DFT results

SCAN0 gives tetragonal AgCuHgSiSe4 [I-4] a calculated lowest direct band-gap energy E_dir of 1.622 eV and a 50th-percentile optical transition energy of 5.569 eV. DFT (PBEsol) gives monoclinic CsUO3Br [P21/m] (+3% axial strain in the [010] direction) (remark: without LO-TO splitting) a highest phonon wavenumber at q = 0 (without LO–TO splitting) of 823 cm⁻¹. WC predicts that tetragonal Cr2Mn3Al [P4/mmm] (remark: doubtful: it includes the strain energy of another functional's geometry) has a heat of formation of -0.15 eV atom⁻¹. DFT (PBEsol) gives Mg3Nb6O11 [P-3m1] (-2.25% biaxial strain in the (0001) plane) (remark: doubtful: the gap is so narrow that the bands may be crossed or inverted) a calculated lowest direct band-gap energy E_dir of 0.645 eV. DFT (PBEsol) gives rhombohedral Eu3SnZnTe5 [R3m] ((0001) biaxial strain, ε = +3%) a net magnetization of 2.10 μB/atom. rVV10 predicts that rhombohedral CB4Cl6O [R3m] (shear strain of +1.5% between the [11-20] and [0001] directions) (remark: doubtful: two programs disagree under rVV10) has an average electron effective mass of 2.14 m₀. DFT (r2SCAN) gives monoclinic AlNi7 [P2/m] a calculated band gap of 0.00 eV. hybrid DFT (HSE06) gives cubic KAcCl4 [Fd-3m] an atomic volume of 31.7 A^3/atom. DFT (r2SCAN) gives trigonal Zn2Al3 [P-3m1] an electronic density of states near the Fermi level (within about 0.2 eV) of 0.359 states/eV per atom. DFT-LDA gives trigonal PbSrSc4O8 [P-31m] (remark: doubtful) a directional harmonic mean hole mass ⟨1/mh*⟩⁻¹ of 3.197 m₀. rev-vdW-DF2 gives ZnAl2Se4 [R3m] an atomic volume of 23.1 A^3/atom. Measurements on ZnAl2Se4 (I-4) find a volume of 23.58 Å³/atom (diffraction). GW (G₀W₀@r²SCAN) predicts that Bi3SbSe2Te4 [Pm] has a calculated lowest direct band-gap energy E_dir of 0.557 eV.